DFT results

Crystal; Symmetry; measured; Theory; Formation energy from the elements [eV atom⁻¹]
GdZnAsO; P4/nmm; -; r²SCAN; -2.00
δ1-LiZnPO4; -; -; r²SCAN; -2.33
YCd4; Imma; -; r2SCAN+rVV10; -0.25
La3Pt4In7; C2/m; -; r²SCAN; -0.88
Ta8W; I4/mmm; -; r2SCAN+rVV10; -0.02
TbGa3; P6_3/mmc; -; r²SCAN; -0.60
wurtz-kesterite Li2ZnSnSe4; -; -; r²SCAN; -0.95
Sc2GeS; R-3m; -; r²SCAN; -1.53
Ni3RhZn4; Pmmm; -; r²SCAN; -0.31
Cu2BeSiTe4; I-42m; -; r²SCAN; -0.18
Th2NiC2; I4/mmm; -; r²SCAN; -0.46
KZnAs; P63/mmc; -; r2SCAN+rVV10; -0.59
CoSeBr; Pmmn; -; r2SCAN+rVV10; -0.40
ordered PbZr0.4Ti0.6O3; Cm; -; r²SCAN; -2.60
Nd2Ni2Cl; P6_3/mmc; -; r²SCAN; -0.96
CaAlSiO4F; C2/c; formation enthalpy = -2733 kJ/mol (298.15 K, thermodynamic retrieval using the calorimetric entropy); r2SCANh; -3.46
ordered Cd0.6Zn0.4Te0.2Se0.8; Imm2; -; r2SCAN+rVV10; -0.70
Li3AgS2; Ibam; -; HSE06; -1.13
MgPt5As; P4/mmm; -; r²SCAN; -0.54
Sc4BS3; R-3m; -; LDA; -1.64
KTbO2; P6_3/mmc; -; r2SCAN+rVV10; -3.07
Co7Ni3; Amm2; -; PBEsol; 0.01
Ti2GaSi3; Amm2; -; r²SCAN; -0.53
Tb2CTe; P63/mmc; -; HSE06; -1.02
MgRh2; Pnma; -; r2SCAN+rVV10; -0.19
Sr4Al6MoO16; I-4m2; -; r²SCAN; -3.19
Sc6Te2Se; C2/m; -; r²SCAN; -1.00
Ge2SeS; P21/m; -; r²SCAN; -0.18
CaTa4O11; P6_322; -; r²SCAN; -3.22
LaYO3; R3c; -; r²SCAN; -3.75
fluorite-type AuGa2; -; -; r²SCAN; -0.23
Tc3Co4Si; I4/mmm; -; r²SCAN; 0.01